Within r²SCAN, an isolated sheet of ordered Zn0.75Cd0.25Br2 is found to have a CBM depth below vacuum of 3.4 eV.
tetragonal Sn (No. 129) was studied in WC, where its electronic DOS in a window of about ±0.4 eV centered on the Fermi energy equals 0.556 states/eV per atom.
hexagonal Ga3N2P (No. 186) was studied in AM05, where its mean atomic volume equals 14 Å3/atom.
Within optB88-vdW, orthorhombic ordered Zr0.5Ti0.5Si2 (No. 22) is found to have an electronic DOS in a window of about ±0.2 eV centered on the Fermi energy of 0.354 states/eV per atom.
Within HSE06@PBE, BaH2 (Pnma) (-1.2% uniaxial strain along [100]) is found to have a theoretical band gap Eg of 3.6 eV.
Within HSE06@PBE, tetragonal ordered GaP0.75As0.25 (No. 115) ((001) biaxial strain, ε = -0.8%) is found to have a theoretical smallest valence-to-conduction band gap at the same k-point of 2.145 eV.
SrPbSn2O6 (P4/mmm) was studied in MACE-MPA-0 (machine-learned potential), where its incompressibility equals 141 GPa.
Within WC, Cd6S5Se (P-3m1) is found to have a theoretical band gap Eg of 0.0 eV.
Within LDA, tetragonal HfWO4 (No. 119) (remark: without LO-TO splitting) is found to have an ω_max(Γ) of 637 cm-1.
Pb2ZrTiO6 (P4/mmm) was studied in r²SCAN, where its formation enthalpy equals -2.6 eV/atom.
monoclinic Cu4AuAgSn4 (No. 6) was studied in r²SCAN, where its electronic DOS in a window of about ±0.2 eV centered on the Fermi energy equals 0.331 states/eV per atom.
Within PBE0@PBE, orthorhombic GeS (Pnma) is found to have a theoretical smallest valence-to-conduction band gap at the same k-point of 2.413 eV. As measured, it has a smallest direct gap of 1.6 eV (single crystal, room-temperature absorption).
rhombohedral Ca3Pt3CdPb (No. 166) was studied in PBE, where its electronic DOS in a window of about ±0.2 eV centered on the Fermi energy equals 0.455 states/eV per atom.
Within PBEsol, tetragonal ZrSi5N8 (No. 82) is found to have a theoretical smallest valence-to-conduction band gap at the same k-point of 3.321 eV.
tetragonal PtFe4 (No. 139) was studied in PBEsol, where its density ρ equals 11.46 g/cm^3, its average nearest-neighbor distance ⟨dNN⟩ equals 2.470 Å, its unit-cell parameter a equals 2.856 Å, its lattice constant c equals 14.87 Å and its mean distance d_avg of the 12 nearest atoms from the Fe site equals 2.600 Å.
HfW (Pm-3m) (+2.4% biaxial strain in the (110) plane) was studied in LDA, where its theoretical band gap Eg equals 0.0 eV.
Within GW (G0W0 from PBEsol), KNbO3 (Amm2) is found to have a theoretical smallest valence-to-conduction band gap at the same k-point of 4.177 eV.
tetragonal LiCuH2 (No. 123) was studied in vdW-DF, where its mean atomic volume equals 9 Å3/atom.
Within r²SCAN, LuIn3 (Pm-3m) is found to have an electronic DOS in a window of about ±0.2 eV centered on the Fermi energy of 0.406 states/eV per atom.
Within GFN1-xTB (tight binding), SnGe10Si (Pm) (+1.5% shear strain between [001] and [010]) is found to have an electronic DOS in a window of about ±0.4 eV centered on the Fermi energy of 0.076 states/eV per atom, an energy difference ΔE with respect to the unstrained lattice of 0.528 meV/atom and a shear stress component of 0.447 GPa.
orthorhombic ordered Sr0.5Ca0.5ZrO3 (No. 25) was studied in PBEsol, where its mean atomic volume equals 14 Å3/atom.
Within PET-MAD-S 1.6 (machine-learned potential), tetragonal TlAlAs2 (No. 123) is found to have a lowest zone-centre optic mode frequency (negative when imaginary) of 32.54 cm-1.
trigonal ordered Sn0.5Ge0.5Pb2 (No. 156) was studied in PBEsol, where its electronic DOS in a window of about ±0.2 eV centered on the Fermi energy equals 0.224 states/eV per atom.
Gd2Co7-type La2Ni7 was studied in PBE, where its electronic DOS in a window of about ±0.4 eV centered on the Fermi energy equals 0.939 states/eV per atom.
Within PET-OMat-S (machine-learned potential), trigonal ordered Mo0.375W0.625N (No. 164) (remark: doubtful: the cells may differ in a second way, such as a distortion that only some of them made, so their differences needn't come from the stated change) is found to have a formation enthalpy of -0.4 eV/atom.
orthorhombic ordered Cd0.25Hg0.75S0.5Te0.5 (No. 35) was studied in SevenNet-0 (machine-learned potential) (remark: without LO-TO splitting), where its ω_max(Γ) equals 222 cm-1.
rhombohedral ordered NaTa0.5Nb0.5O3 (No. 146) was studied in MACE-MPA-0 (machine-learned potential), where its C44 equals 47.41 GPa, its νH equals 0.278, its longitudinal acoustic velocity (polycrystalline average) equals 5.805 km/s, its vt (polycrystal) equals 3.219 km/s and its Debye temperature ΘD from the average sound velocity equals 461.1 K.
trigonal ordered Cd0.5Zn0.5S (No. 156) was studied in HSE06@PBE, where its theoretical band gap Eg equals 2.4 eV.
Within r²SCAN, Ta2GeC (Immm) is found to have a density ρ of 12.26 g/cm^3, an average nearest-neighbor distance ⟨dNN⟩ of 2.255 Å, a unit-cell parameter a of 2.988 Å, a b-axis length of 5.335 Å, a lattice constant c of 7.588 Å and a mean distance d_avg of the 4 nearest atoms from the C site of 2.079 Å.
WTiMo2Te8 (Pm) (+4.5% biaxial strain in the (010) plane, other dimensions held) was studied in PBE+D3(BJ) (remark: doubtful), where its energy difference ΔE with respect to the unstrained lattice equals 33.43 meV/atom.
hexagonal ZrWN2 (No. 187) was studied in PBEsol, where its mean atomic volume equals 13 Å3/atom.
Within PBE, rhombohedral ordered GaP0.6As0.4 (No. 160) is found to have a mean atomic volume of 22 Å3/atom.